Calculated properties

Y6AlSn [P4/mmm, no. 123] by BEEF-vdW => average volume per atom 28 Å^3/atom
Sb2Te3 [C2/m] by vdW-DF2 => average volume per atom 39 Å^3/atom; vs experimental value: Sb2Te3 (R-3m): volume 31.24 Å³/atom (diffraction)
HgZn3STe3 [R3m, no. 160] by optB88-vdW => average volume per atom 29 Å^3/atom
Rb4HI3 [Cmmm] by DFT (r2SCAN) => average volume per atom 46 Å^3/atom